YScN2 [P4/mmm]
functional: PET-OMat-S (machine-learned potential)
remark: without LO-TO splitting
top zone-centre optical mode: 508 1/cm

Co2Ni2Ag [R-3m]
functional: PET-OMat-S (machine-learned potential)
remark: without LO-TO splitting
top zone-centre optical mode: 281 1/cm

GeSiS4 [I-4], +3% axial strain in the [001] direction
functional: PBE
remark: without LO-TO splitting
top zone-centre optical mode: 504 1/cm

sulfur [P3221]
functional: PBE
remark: without LO-TO splitting
top zone-centre optical mode: 487 1/cm
observed: S (Fddd): highest zone-centre phonon = 477 cm⁻¹ (the highest of the modes with A_g symmetry, below 20 K, by vibrational spectroscopy)

In8N7As [Cm]
functional: PET-MAD-S 1.6 (machine-learned potential)
remark: without LO-TO splitting
top zone-centre optical mode: 578 1/cm

In3PAs2 [I-4m2]
functional: MACE-MPA-0 (machine-learned potential)
remark: without LO-TO splitting
top zone-centre optical mode: 293 1/cm

high quartz (silica), (10-10)-plane biaxial strain: -1.5%
functional: non-SCC DFTB (tight binding)
remark: without LO-TO splitting
top zone-centre optical mode: 1236 1/cm
observed: unstrained SiO2 (P42/mnm): highest zone-centre phonon = 966.2 cm⁻¹ (Raman)

MoP [P-6m2]
functional: PBE
remark: without LO-TO splitting
top zone-centre optical mode: 399 1/cm
observed: highest zone-centre phonon = 409 cm⁻¹ (single crystal, Raman at room temperature)

SiGe7 [P-43m]
functional: PBE
remark: without LO-TO splitting
top zone-centre optical mode: 360 1/cm

Ga3Al3N5Sb [Cm]
functional: PET-OMAD-S (machine-learned potential)
remark: without LO-TO splitting
top zone-centre optical mode: 752 1/cm

CrNbN2 [P4/mmm]
functional: PBEsol
remark: without LO-TO splitting
top zone-centre optical mode: 542 1/cm

tantalum disulfide, isolated sheet
functional: PET-OMat-S (machine-learned potential)
remark: without LO-TO splitting
top zone-centre optical mode: 365 1/cm